[DFT-HSE06] Cd₃Hg₂Zn₃S₈ (space group P3m1, No. 156), ε_biax = -3% in the (0001) plane, all other strains zero: theoretical min. direct gap = 1.630 eV, elastic strain energy = 19.37 meV/atom, half-trace of the in-plane stress tensor (compression negative) = -4.666 GPa
[DFT-PBEsol] ScAgTe2 (space group P-3m1) (remark: doubtful: the gap is so narrow that the bands may be crossed or inverted): theoretical min. direct gap = 0.806 eV
[DFT-r2SCAN] Ag₃PS₄ (silver orthothiophosphate) (space group Pmn2₁, No. 31), (001)-plane biaxial strain: +0.5%: theoretical min. direct gap = 1.539 eV; vs measured: unstrained Ag3PS4 (Pmn21): band gap 2.43 eV (powder, diffuse reflectance)
[DSH] Na2AgAsS4 (space group I-4): theoretical min. direct gap = 3.153 eV
[HSE12] Ge2Sn4Se5Te (space group P3m1), -1.5% biaxial strain in the (11-20) plane, other dimensions held: theoretical min. direct gap = 0.472 eV
[optB88-vdW] Ba₂HFI₂ (space group P4̄m2, No. 115): theoretical min. direct gap = 3.941 eV
[DFT-HSE06] YAuTe₂ (space group R3̄m, No. 166): theoretical min. direct gap = 2.277 eV, direction-averaged hole mass mh (harmonic mean) = 0.323 m0, GH = 8.09 GPa, VRH Young's modulus = 22.64 GPa, ν (Hill average) = 0.400
[TASK] Be2Hg2ZnS5 (space group I-4m2): theoretical min. direct gap = 2.062 eV
[DFT-r2SCAN] Cu₂SnSTeSe (space group P2₁, No. 4) (remark: doubtful: the gap is so narrow that the bands may be crossed or inverted): theoretical min. direct gap = 0.052 eV
[DFT-r2SCAN] YTaO₄ (yttrium orthotantalate) (space group Cmc2₁, No. 36): theoretical min. direct gap = 4.306 eV; vs measured: YTaO4 (C2/c): optical gap 5.0 eV (single crystal, absorption edge from Tauc plots of polarized transmittance)
[HLE17] Cd₂SnS₂Te (space group P3m1, No. 156): theoretical min. direct gap = 1.296 eV
[vdW-DF-cx] Cu₂HgSiS₄ (space group Pc, No. 7): theoretical min. direct gap = 0.891 eV
[DFT-PBEsol] ScIn₃AlN₅ (space group R3m, No. 160): theoretical min. direct gap = 0.517 eV
[HISS] Ag₂HgSnS₄ (space group I4̄2m, No. 121), +0.5% uniaxial deformation along [001]: theoretical min. direct gap = 1.551 eV, elastic strain energy = 0.065 meV/atom, longitudinal stress in uniaxial tension (+) or compression (−) = 0.171 GPa; vs measured: unstrained Ag2HgSnS4 (wurtzite-stannite, Pmn21): band gap 1.32 eV
[DSH] Cd3PBrI2 (space group Pm), -0.75% uniaxial strain along [010]: theoretical min. direct gap = 2.816 eV
[DFT-HSE06] BaSr2MgSi2O8 (space group P-3m1), on the lattice of BaCa2MgSi2O8: theoretical min. direct gap = 7.167 eV